{"compound": "Mg2HfTiO6", "space_group": "R3, No. 146", "method": "r2SCANh", "calculated minimum direct band gap [eV]": 5.16, "theoretical density [g/cm^3]": 5.77, "formation energy with respect to competing phases [meV per atom]": 43}
{"compound": "KDyS2", "space_group": "R-3m", "method": "DFT-HSE06", "remark": "4f levels left out", "calculated minimum direct band gap [eV]": 3.89}
{"compound": "SmAgS2", "space_group": "R-3m, No. 166", "method": "DFT-HSE06", "remark": "4f levels left out", "calculated minimum direct band gap [eV]": 2.94}
{"compound": "LuHBr2", "space_group": "Immm", "method": "DFT-HSE06", "calculated minimum direct band gap [eV]": 4.46}
{"compound": "SrMn(PO4)2", "space_group": "C2/c, No. 15", "method": "r2SCAN+U", "calculated minimum direct band gap [eV]": 2.24}
{"compound": "Na3Ag2Cu(CN)6", "space_group": "C2/m", "method": "DFT-HSE06", "calculated minimum direct band gap [eV]": 3.69}
{"compound": "TlPaF6", "space_group": "Fm-3m, No. 225", "method": "DFT-HSE06", "calculated minimum direct band gap [eV]": 4.83}
{"compound": "CoMn(TeO3)2", "space_group": "Cm, No. 8", "method": "r2SCAN+U", "calculated minimum direct band gap [eV]": 2.77}
{"compound": "Mg2ScRuO6", "space_group": "P1", "method": "DFT-r2SCAN", "calculated minimum direct band gap [eV]": 1.35}
{"compound": "pyrochlore AgSbO3", "method": "DFT-HSE06", "calculated minimum direct band gap [eV]": 2.12, "measured": "band gap = 2.3 eV (powder, spectroscopic ellipsometry)"}
{"compound": "ZnMnWBr7", "space_group": "C2/m, No. 12", "method": "r2SCAN+U+rVV10", "calculated minimum direct band gap [eV]": 3.51}
{"compound": "Li2RhF6", "space_group": "P42/mnm, No. 136", "method": "DFT-r2SCAN", "calculated minimum direct band gap [eV]": 0.29}
{"compound": "NaHg3O3I", "space_group": "R-3, No. 148", "method": "DFT-HSE06", "calculated minimum direct band gap [eV]": 2.57}
{"compound": "cubic double perovskite Ba2YNbO6", "method": "DFT-HSE06", "calculated minimum direct band gap [eV]": 4.55, "theoretical density [g/cm^3]": 6.11, "formation energy with respect to competing phases [meV per atom]": -46, "measured": "band gap = 3.8 eV (powder, diffuse reflectance), density = 6.11 g/cm³"}
{"compound": "TlSnSbSe3", "space_group": "P63, No. 173", "method": "DFT-HSE06", "calculated minimum direct band gap [eV]": 0.93}
{"compound": "Tl7Ga2Cl11", "space_group": "P1, No. 1", "method": "DFT-PBE", "calculated minimum direct band gap [eV]": 2.97}
{"compound": "CsFeSe2", "space_group": "C2/c, No. 15", "method": "DFT-HSE06", "calculated minimum direct band gap [eV]": 2.43, "theoretical density [g/cm^3]": 4.17}
{"compound": "PI3", "space_group": "P63, No. 173", "method": "HSE06+D3", "calculated minimum direct band gap [eV]": 2.71, "theoretical density [g/cm^3]": 4.59, "formation energy with respect to competing phases [meV per atom]": 14, "measured": "density = 4.18 g/cm³ (hexagonal, X-ray density)"}
{"compound": "BaSeF", "space_group": "C2/m, No. 12", "method": "DFT-HSE06", "calculated minimum direct band gap [eV]": 2.98}
{"compound": "CaAlSiH", "space_group": "P3m1, No. 156", "method": "DFT-HSE06", "calculated minimum direct band gap [eV]": 1.70}
{"compound": "CsCuAl2S4", "space_group": "Pma2, No. 28", "method": "DFT-HSE06", "calculated minimum direct band gap [eV]": 3.50, "theoretical density [g/cm^3]": 2.91, "formation energy with respect to competing phases [meV per atom]": 93}
{"compound": "LiDyTe2", "space_group": "P2/m, No. 10", "method": "DFT-HSE06", "remark": "4f levels left out", "calculated minimum direct band gap [eV]": 1.86}
{"compound": "LiAuO2", "space_group": "Pmna", "method": "DFT-HSE06", "calculated minimum direct band gap [eV]": 3.22, "theoretical density [g/cm^3]": 8.26}
{"compound": "Li2Cr2Si2O11", "space_group": "P1, No. 1", "method": "DFT-HSE06", "calculated minimum direct band gap [eV]": 4.14}
{"compound": "Ba2ScVO6", "space_group": "R-3m, No. 166", "method": "DFT-HSE06", "calculated minimum direct band gap [eV]": 2.76}
{"compound": "LuOCl", "space_group": "P4/nmm, No. 129", "method": "HSE06+D3", "calculated minimum direct band gap [eV]": 6.66, "theoretical density [g/cm^3]": 8.05, "formation energy with respect to competing phases [meV per atom]": 36}
{"compound": "LiMnWCl6", "space_group": "R3", "method": "r2SCAN+U", "calculated minimum direct band gap [eV]": 4.16}
{"compound": "YVO4", "space_group": "I41/amd, No. 141", "method": "r2SCAN+U", "calculated minimum direct band gap [eV]": 3.37, "measured": "band gap = 3.8 eV"}
{"compound": "NaBiO2", "space_group": "C2/c, No. 15", "method": "r2SCANh", "calculated minimum direct band gap [eV]": 2.13, "calculated E_gap with SO coupling [eV]": 2.15, "theoretical density [g/cm^3]": 7.08, "formation energy with respect to competing phases [meV per atom]": -14}
{"compound": "GdTaVO6", "space_group": "P21", "method": "DFT-r2SCAN", "calculated minimum direct band gap [eV]": 0.66}
{"compound": "PbSnSeS", "space_group": "Pmc21, No. 26", "method": "DFT-HSE06", "calculated minimum direct band gap [eV]": 1.44}
{"compound": "ZrOS", "space_group": "P3m1", "method": "DFT-HSE06", "calculated minimum direct band gap [eV]": 3.15}